cubic KTaO3: calculated and measured properties

### C11
| source | value | notes |
|---|---|---|
| experiment | 431 GPa | cubic, single crystal, 298 K |
| experiment | 393.6 GPa | - |
| experiment | 434.4 GPa | cubic perovskite, single crystal, Brillouin scattering |
| BLYP | 388 GPa | calculated |
| AM05 | 447 GPa | calculated |
| DFT (PBEsol) | 455.6 GPa | calculated |
| SCAN | 472 GPa | calculated |
| PET-MAD-S 1.6 (machine-learned potential) | 394.4 GPa | calculated |
| SevenNet-l3i5 (machine-learned potential) | 409.2 GPa | calculated |
| r2SCAN+D4 | 468 GPa | calculated |
| hybrid DFT (HSE06) | 466.2 GPa | calculated |
| DFT-LDA | 491.1 GPa | calculated |
| optB88-vdW | 436 GPa | calculated |
| PBE0 | 468 GPa | calculated |
| PET-OMAD-S (machine-learned potential) | 428.9 GPa | calculated |
| DFT (PBE) | 415 GPa | calculated |
| DFT (r2SCAN) | 462.1 GPa | calculated |

### Young's modulus
| source | value | notes |
|---|---|---|
| experiment | 316 GPa | - |
| hybrid DFT (HSE06) | 338.1 GPa | calculated |
| DFT (PBEsol) | 319.1 GPa | calculated |
| revPBE | 292 GPa | calculated |
| r2SCAN+D4 | 337 GPa | calculated |
| SevenNet-l3i5 (machine-learned potential) | 283.1 GPa | calculated |
| r2SCANh | 344 GPa | calculated |
| MS2 | 330 GPa | calculated |
| DFT (PBE) | 302 GPa | calculated |
| PBE0 | 339 GPa | calculated |
| DFT-LDA | 335 GPa | calculated |
| MACE-MPA-0 (machine-learned potential) | 277 GPa | calculated |
| revTPSS | 318 GPa | calculated |
| PET-OMAD-S+D3(BJ) (machine-learned potential) | 309.5 GPa | calculated |
| DFT (r2SCAN) | 334 GPa | calculated |

### Electronic dielectric constant
| source | value | notes |
|---|---|---|
| experiment | 4.3 | single crystal, infrared reflectivity |
| experiment | 4.592 | - |
| BLYP | 5.38 | calculated |
| HSEsol | 4.56 | calculated |
| HLE16 | 5.522 | calculated |
| B3LYP | 4.58 | calculated |
| DFT-LDA | 5.471 | calculated |
| r2SCAN with independent particles and HSE06's gap | 4.45 | calculated |
| hybrid DFT (HSE06) | 4.53 | calculated |
| DFT (PBE) | 5.481 | calculated |
| r2SCAN with spin-orbit coupling, by independent particles and with the shift to HSE06's gap, on the r2SCAN structure | 4.45 | calculated |
| r2SCAN+D3 | 4.9 | calculated |
| PBE0 | 4.48 | calculated |
| DFT (PBEsol) | 5.53 | calculated |
| DFT (r2SCAN) | 4.91 | calculated |
| r2SCAN+D3(BJ)-ATM | 4.901 | calculated |